Simulation summary

Formula	Space group	Case	Method	Remark	Result	experimental value
triclinic C6H8Ga2O4	P-1	-	r²SCAN+D3(BJ)	-	lowest q = 0 optical phonon frequency ν_opt (minus sign if imaginary) 86.26 cm-1; average electronic part of the relative permittivity 3.001; long-wavelength refractive index n_∞ averaged over polarisation directions 1.732	-
orthorhombic Cd1 Hg1 Se3 Zn1	Imm2	-	r2SCAN meta-GGA	-	isotropic shear modulus μ (Hill approximation) 17.90 GPa; Young's modulus E in the Hill approximation 48.47 GPa; Hill-averaged Poisson ratio 0.354; polycrystalline longitudinal elastic wave velocity v_l 3.535 km s⁻¹; v_t (polycrystal) 1.681 km s⁻¹	-
laurite (ruthenium disulphide)	-	-	DFT-LDA	doubtful: it includes the strain energy of another functional's geometry	E_form -0.8 eV atom⁻¹	formation enthalpy -47 kcal/mol (298 K)
tetragonal Ag1 Gd2 Zn1	P4/mmm	(001)-plane biaxial strain: +1%	GGA-PBEsol	-	density of states within about 0.2 eV of the Fermi energy 0.868 states/eV per atom; average Fermi velocity 2.870 10⁵ m/s; spin polarization ratio near the Fermi energy -1.06 %; largest local magnetic moment (spin contribution) 7.130 μB; energy relative to the unstrained structure 1.082 meV atom⁻¹; mean in-plane stress σ_∥ (positive = tensile) 0.814 GPa	-
orthorhombic ordered AlP0.2As0.6Sb0.2	Imm2	-	GGA-PBEsol	-	isotropic shear modulus μ (Hill approximation) 37.74 GPa; Young's modulus E in the Hill approximation 96.04 GPa; Hill-averaged Poisson ratio 0.272; Vickers hardness (empirical model) 5.699 GPa; polycrystalline longitudinal elastic wave velocity v_l 5.771 km s⁻¹	-
monoclinic C10H8N6	P21/c	under +1.12% shear between [100] and [010]	rVV10	-	energy relative to the unstrained structure 0.030 meV atom⁻¹; σ_shear 0.090 GPa	-
monoclinic Pd1 Pt4	C2/m	at a pressure of 12 GPa	OFR2	-	density of states within about 0.2 eV of the Fermi energy 1.734 states/eV per atom	-
tetragonal As1 Br2 Pb4 Sb1	I-4m2	(001)-plane biaxial strain: +3%	MS0	-	average volume per atom 34 Å³/atom	-
orthorhombic B5 N2 P1 Sb2	Imm2	-	mBEEF	-	average volume per atom 11 Å³/atom	-
tetragonal ordered Cs0.5Rb0.5CuF3	I422	at a pressure of 2 GPa	MS-B86bl	-	average volume per atom 16 Å³/atom	-
monoclinic Ni6 Rh3 Ta1 V2	C2/m	(100)-plane biaxial strain: +4.5%	r2SCAN meta-GGA	-	distance from Ta to its farthest first-shell neighbor 2.709 Å; strain along the (100) plane normal -3.086 %	-
hexagonal Ag2 F6 U1	P-62m	-	SevenNet-0 (machine-learned potential)	-	E_form -2.4 eV atom⁻¹	-
tetragonal Al4 Co2 Fe1	I4mm	-	GGA-PBEsol	-	lowest q = 0 optical phonon frequency ν_opt (minus sign if imaginary) 89.71 cm-1	-
triclinic C18H16Cl2N4Pd	P-1	at a pressure of 0.5 GPa	PBEsol+DMFT	-	largest paramagnetic-state d-shell local moment at long times 0.105 μB; maximum instantaneous local moment of a d shell 0.823 μB	-
trigonal Ni3 Pt2 Si4	P3m1	-	GGA-PBEsol	-	average volume per atom 14 Å³/atom	-
monoclinic Co1 Fe5 Ge1 Mn1	Cm	-	r2SCAN meta-GGA	-	density of states within about 0.4 eV of the Fermi energy 0.592 states/eV per atom; spin polarization ratio near the Fermi energy -24.92 %; largest local magnetic moment (spin contribution) 2.947 μB	-
monoclinic Au2 Bi1 In1 Sn1	C2/m	-	GGA-PBEsol	-	E_form -0.1 eV atom⁻¹	-
La4GeSi3	Pmm2	-0.75% biaxial strain in the (001) plane	r2SCAN meta-GGA	-	a-axis lattice constant 3.995 Å; b 4.576 Å; unit-cell parameter c 11.35 Å; ρ_calc 5.705 g/cm³; average nearest-neighbor distance ⟨d_NN⟩ 2.845 Å; minimum first-shell distance around La 3.139 Å	-
rhombohedral Mn1 S6 Ti3	R-3	-	WC	-	computed band-gap energy 0.0 eV	-
trigonal Al2 Co3 Mn1	P-3m1	+1.5% [0001] uniaxial strain	AM05	-	net spin moment 0.7 μ_B/atom	-
Ru4CoPtAl6	P4/mmm	-0.5% biaxial strain in the (001) plane	GGA-PBEsol	-	average volume per atom 13 Å³/atom	-
hexagonal strontium nickelate	-	[1-100] axis strained by +3%, remaining dimensions unchanged	r²SCAN+rVV10	doubtful	electron effective mass m* 1.44 m0	-
tetragonal ordered Zr0.5Ti0.5Ir2Cu	P4/mmm	(100)-plane biaxial strain: +1%	GGA-PBEsol	-	average volume per atom 14 Å³/atom	-
rhombohedral Hg1 K4 P2	R-3m	(11-20)-plane biaxial strain: -0.5%	r2SCAN meta-GGA	doubtful	hole effective mass m_h* harmonically averaged over directions 2.387 m0	-
cubic In1 Mg1 Rh1 Zr1	F-43m	-	r2SCAN meta-GGA	-	hole effective mass m_h* harmonically averaged over directions 0.747 m0; isotropic shear modulus μ (Hill approximation) 49.55 GPa; Young's modulus E in the Hill approximation 131.2 GPa; elastic stiffness constant C11 154.0 GPa; elastic stiffness constant C12 109.2 GPa	-
C2H9N4O4As	Cc	-	r²SCAN+rVV10	-	average volume per atom 9 Å³/atom	-
FeNi2Co2Pt4	Cm	-	PET-OMat-S (machine-learned potential)	-	average volume per atom 13 Å³/atom	-
orthorhombic Na2 Pd1 S2	Cmc21	-	r2SCAN meta-GGA	-	average volume per atom 20 Å³/atom	-
orthorhombic B4 Ga1 P4 Sb1	Imm2	-	MACE-MPA-0 (machine-learned potential)	without LO-TO splitting	highest-frequency Γ mode without LO–TO splitting 537 cm-1	-
cubic Pd3 Ru1	Pm-3m	-	GGA-PBEsol	-	E_form 0.2 eV atom⁻¹	-
36H-silicon carbide	P3m1	(0001)-plane biaxial strain: -0.5%	GGA-PBEsol	without LO-TO splitting	highest-frequency Γ mode without LO–TO splitting 954 cm-1	unstrained SiC (3C (zinc blende), F-43m): highest zone-centre phonon 797.5 cm⁻¹ (292 K, FTIR reflectance)
cubic C4 Hf1 Si3	P-43m	ordered Imm2 structure with 50% unlike-atom pairs	GFN1-xTB (tight binding)	-	average volume per atom 12 Å³/atom	-